Simulation summary

* barium carbonate (No. 40): GGA-PBEsol volume per atom 15.9 Å^3/atom; vs lab value: BaCO3 (Pnma): volume = 15.22 Å³/atom (diffraction)
* Zr2Si (I4/mcm), +0.8% biaxial strain in the (001) plane: HSE volume per atom 19.5 Å^3/atom; vs lab value: unstrained Zr2Si (I4/mcm): volume = 19.39 Å³/atom (diffraction)
* La4Cu3Ge (Pmm2): HISS volume per atom 26.3 Å^3/atom
* Ir1 La1 O1 Si1 (No. 129): LDA volume per atom 16.0 Å^3/atom
* Ca4P2O (I4/mmm): r²SCAN volume per atom 21.8 Å^3/atom
* modified-fluorite ruthenium dioxide: HSE volume per atom 9.2 Å^3/atom; vs lab value: RuO2 (P42/mnm): volume = 10.46 Å³/atom (diffraction)
* Cu2 Ge1 S2 Te1 (No. 44): HSE volume per atom 21.3 Å^3/atom
* lithium thioantimonate (No. 215): HSE volume per atom 21.7 Å^3/atom
* Co2 Ge2 Pb1 (No. 164): HSE volume per atom 15.9 Å^3/atom
* high-temperature Ru2Ge3, +3% biaxial strain in the (001) plane: r²SCAN volume per atom 15.8 Å^3/atom; vs lab value: unstrained Ru2Ge3 (P-4c2): volume = 14.76 Å³/atom (diffraction)
* Ge1 Pd1 Ti1 (No. 189), +1% uniaxial strain along [11-20]: N12 volume per atom 15.2 Å^3/atom; vs lab value: unstrained Ge1 Pd1 Ti1 (P-62m): volume = 15.52 Å³/atom (293 K, diffraction)
* ordered Mo2Sn0.5Ge0.5C (No. 187): LDA volume per atom 13.6 Å^3/atom
* Al1 Se3 Y1 (No. 156): r²SCAN+D3(BJ) volume per atom 26.5 Å^3/atom
* Al1 Ba1 O6 Sr1 W1 (No. 216): WC volume per atom 12.0 Å^3/atom
* Cs2HgBr (Cmcm): r²SCAN volume per atom 51.1 Å^3/atom
* F6 Pd1 Tl2 (No. 225), -0.75% uniaxial strain along [110]: r²SCAN volume per atom 17.3 Å^3/atom
* Cl6 Cs1 Na2 Rh1 (No. 148), at 4 GPa: LDA volume per atom 23.0 Å^3/atom
* IrSiGe (Pmn21): OFR2 volume per atom 16.2 Å^3/atom
* Nb1 Ni2 (No. 71), +2.4% biaxial strain in the (001) plane: r²SCAN volume per atom 13.2 Å^3/atom
* Ag1 Cs5 O2 Te1 (No. 123): GGA-PBEsol volume per atom 37.6 Å^3/atom
* Ba1 Cu1 Sn1 (No. 187): WC volume per atom 28.7 Å^3/atom
* Rh9 Ta2 Zr1 (No. 164): r²SCAN volume per atom 14.7 Å^3/atom
* Pb4MgS5 (R-3m), at 2 GPa: r²SCAN volume per atom 24.1 Å^3/atom
* AlBNP (Pmm2), -2.4% uniaxial strain along [001]: LDA volume per atom 10.7 Å^3/atom